DFT results

Compound; Symmetry; System; Functional; V/N [A^3/atom]; measured
Pt5Zn3; R-3m; -; GGA-PBEsol; 14.4; -
PuS; P63/mmc; started as NiAs type; SOGGA; 21.1; PuS (Fm-3m): volume = 21.14 Å³/atom (diffraction)